DFT results

When B$_{14}$Se$_{5}$ (Cm, no. 8) is calculated with r2SCAN+rVV10, the mean atomic volume is 12.9 Å^3/atom.
When Pb3SI3Br (P21/m) is measured, the volume is 34.20 Å³/atom (293 K, diffraction). When Pb$_{3}$SI$_{3}$Br (P2$_{1}$/m, no. 11) is calculated with r2SCAN+rVV10, the mean atomic volume is 34.8 Å^3/atom.
When Fe$_{2}$MgF$_{6}$ (Cmmm, no. 65) is calculated with r2SCAN+U, the theoretical density is 3.90 g/cm³ and the formation energy with respect to competing phases is 12 meV atom⁻¹.
When SnCsI$_{3}$ (Cmcm, no. 63) is calculated with r2SCAN+rVV10 (remark: the crystal is unstable), the ΔE$_{rxn}$ for decomposition yielding solid iodine is 0.84 eV per I atom.
When SrIr2SnSi (P4/nmm) is calculated with r2SCAN meta-GGA, the magnetic moment per atom is 0.00 μ_B/atom.
When CuTlO (P4/nmm, no. 129) is calculated with r2SCAN+rVV10, the ΔE$_{f}$ is -0.49 eV atom⁻¹.
When Rh$_{3}$Li$_{6}$Si (P-6m2, no. 187) is calculated with DFT (PBE), the mean atomic volume is 15.2 Å^3/atom.
When NiK$_{2}$Br$_{4}$ (I4/mmm, no. 139) is calculated with r2SCAN+rVV10, the magnetic moment per atom is 0.00 μ_B/atom.